r2SCAN+D3(BJ) predicts that Al8Te2Se3S3 (space group Cm) has a hole effective mass m<sub>h</sub>* harmonically averaged over directions of 0.694 m₀.
DFT (PBEsol) predicts that In1 N5 Sc2 Y2 (space group P1) (P1 order with 63% unlike pairs) has a hole effective mass m<sub>h</sub>* harmonically averaged over directions of 0.867 m₀ and an energy per atom referenced to the C2/m atomic arrangement of 5.053 meV/atom.
DFT (PBEsol) predicts that Cd1 Ge1 Mg1 O6 Sn1 (space group R3) (-1% uniaxial strain along [1-100]) has a hole effective mass m<sub>h</sub>* harmonically averaged over directions of 1.929 m₀, an E<sub>strain</sub> of 0.848 meV/atom and a longitudinal stress in uniaxial tension (+) or compression (−) of -2.428 GPa.
vdW-DF-cx gives O6 Si2 Sn1 (space group C222) (remark: doubtful) a hole effective mass m<sub>h</sub>* harmonically averaged over directions of 1.696 m₀.
DFT (PBEsol) gives Zn2HfSnO6 (space group R3) (-1.2% biaxial strain in the (11-20) plane) (remark: doubtful) a hole effective mass m<sub>h</sub>* harmonically averaged over directions of 4.844 m₀.
optB88-vdW predicts that Al1 Ga2 Lu1 Se6 (space group R3) has a hole effective mass m<sub>h</sub>* harmonically averaged over directions of 0.853 m₀.
DFT (PBEsol) predicts that a sheet of In4TeSeS2 has a hole effective mass m<sub>h</sub>* harmonically averaged over directions of 0.254 m₀.
DFT (PBEsol) gives double perovskite LiSr2ReO6 (space group Fm-3m) (+3% uniaxial strain along [111], other dimensions held) (remark: doubtful) a hole effective mass m<sub>h</sub>* harmonically averaged over directions of 1.538 m₀.
DFT-LDA gives As3 Cl3 Cs4 (space group Cm) (remark: doubtful) a hole effective mass m<sub>h</sub>* harmonically averaged over directions of 5.990 m₀.
DFT (r2SCAN) gives Tl3B2Ta2NbO12 (space group Amm2) (on the lattice of K3B2Ta2NbO12) a hole effective mass m<sub>h</sub>* harmonically averaged over directions of 1.022 m₀.
DFT (PBEsol) gives double perovskite Cs<sub>2</sub>AgInF<sub>6</sub> (space group Fm-3m) (remark: doubtful) a hole effective mass m<sub>h</sub>* harmonically averaged over directions of 1.906 m₀.
DFT (r2SCAN) gives B1 N2 Sc1 (space group P3m1) (on the lattice of InBN2) a hole effective mass m<sub>h</sub>* harmonically averaged over directions of 0.963 m₀.
GLLB-SC predicts that Hf3 S8 Ti1 (space group P2/m) has a hole effective mass m<sub>h</sub>* harmonically averaged over directions of 0.660 m₀.
DFT (r2SCAN) gives Ge1 O6 Zr2 (space group C222) (on the lattice of GeTi2O6) (remark: doubtful) a hole effective mass m<sub>h</sub>* harmonically averaged over directions of 3.374 m₀.
GFN1-xTB (tight binding) gives GeSi7C8 (space group R3m) (+0.8% biaxial strain in the (0001) plane) a hole effective mass m<sub>h</sub>* harmonically averaged over directions of 0.992 m₀.
DFT-LDA predicts that HfS2O6 (space group Pa-3) has a hole effective mass m<sub>h</sub>* harmonically averaged over directions of 2.574 m₀.
DFT (PBEsol) gives Ge2 Si1 Sn1 (space group I-42d) (-3% biaxial strain in the (001) plane) (remark: doubtful: the gap is so narrow that the bands may be inverted) a hole effective mass m<sub>h</sub>* harmonically averaged over directions of 0.077 m₀.
r2SCAN+D3(BJ) gives MgZnNBr (space group R3m) (at 1.5 GPa) a hole effective mass m<sub>h</sub>* harmonically averaged over directions of 0.681 m₀.
DFT (PBEsol) gives alpha-silicon nitride (space group P31c) (+1.5% biaxial strain in the (0001) plane, other dimensions held) (remark: doubtful) a hole effective mass m<sub>h</sub>* harmonically averaged over directions of 1.338 m₀.
DFT (PBEsol) predicts that HfTiO4 (space group Pc) (+0.75% uniaxial strain along [001]) has a hole effective mass m<sub>h</sub>* harmonically averaged over directions of 1.133 m₀, an E<sub>strain</sub> of 0.532 meV/atom and a longitudinal stress in uniaxial tension (+) or compression (−) of 2.399 GPa.
PBEsol+D3(BJ) gives Al1 Ga5 N6 (space group P-6m2) (remark: doubtful) a hole effective mass m<sub>h</sub>* harmonically averaged over directions of 1.691 m₀.
DFT-LDA predicts that Cu2 Ga1 In1 S4 (space group I-4) (-1.5% biaxial strain in the (001) plane) (remark: doubtful: the gap is so narrow that the bands may be inverted) has a hole effective mass m<sub>h</sub>* harmonically averaged over directions of 0.127 m₀.
DFT (PBE) predicts that Al1 Ga1 O3 (space group Pmn2<sub>1</sub>) (+1% biaxial strain in the (001) plane) (remark: doubtful) has a hole effective mass m<sub>h</sub>* harmonically averaged over directions of 2.839 m₀.
DFT-LDA predicts that Cd1 Te3 Zn2 (space group P3m1) (-1% uniaxial strain along [1-100]) has a hole effective mass m<sub>h</sub>* harmonically averaged over directions of 0.186 m₀, an E<sub>strain</sub> of 0.468 meV/atom and a longitudinal stress in uniaxial tension (+) or compression (−) of -0.509 GPa.
LAK gives Al2 La1 O6 Y1 (space group R32) (remark: doubtful) a hole effective mass m<sub>h</sub>* harmonically averaged over directions of 1.066 m₀.
Measurements on unstrained CsPbBr3 (Pnma) find a hole mass of 0.26 m_e (angle-resolved photoelectron spectroscopy). DFT (r2SCAN) gives cubic cesium lead bromide (space group Pm-3m) (+0.8% uniaxial strain along [111]) a hole effective mass m<sub>h</sub>* harmonically averaged over directions of 0.179 m₀, an E<sub>strain</sub> of 0.094 meV/atom and a longitudinal stress in uniaxial tension (+) or compression (−) of 0.106 GPa.
rev-vdW-DF2 gives Ge1 Se2 Sn1 (space group Pmn2<sub>1</sub>) (-0.8% biaxial strain in the (010) plane) (remark: doubtful: the gap is so narrow that the bands may be inverted) a hole effective mass m<sub>h</sub>* harmonically averaged over directions of 0.213 m₀.
DFT (PBEsol) predicts that hafnium germanate (space group I-4m2) (remark: doubtful) has a hole effective mass m<sub>h</sub>* harmonically averaged over directions of 3.937 m₀.
DFT (PBEsol) predicts that Br1 I2 Pb1 Rb1 (space group Pmmm) (at 3 GPa) has a hole effective mass m<sub>h</sub>* harmonically averaged over directions of 0.271 m₀.
GFN1-xTB (tight binding) gives Mo1 S3 Se1 W1 (space group Cm) (+3% biaxial strain in the (100) plane) a hole effective mass m<sub>h</sub>* harmonically averaged over directions of 0.872 m₀, an E<sub>strain</sub> of 19.12 meV/atom and an average in-plane stress (σ<sub>xx</sub> + σ<sub>yy</sub>)/2 (tensile > 0) of 5.546 GPa.
DFT (PBE) predicts that Pb2 S1 Se1 (space group P2<sub>1</sub>/m) (+2.4% uniaxial strain along [001]) has a hole effective mass m<sub>h</sub>* harmonically averaged over directions of 0.144 m₀, an E<sub>strain</sub> of 2.519 meV/atom and a longitudinal stress in uniaxial tension (+) or compression (−) of 1.220 GPa.
DFT (PBEsol) predicts that Sn2GeSiO8 (space group P2/m) (+3% biaxial strain in the (001) plane) has a hole effective mass m<sub>h</sub>* harmonically averaged over directions of 2.001 m₀, an E<sub>strain</sub> of 18.16 meV/atom and an average in-plane stress (σ<sub>xx</sub> + σ<sub>yy</sub>)/2 (tensile > 0) of 9.512 GPa.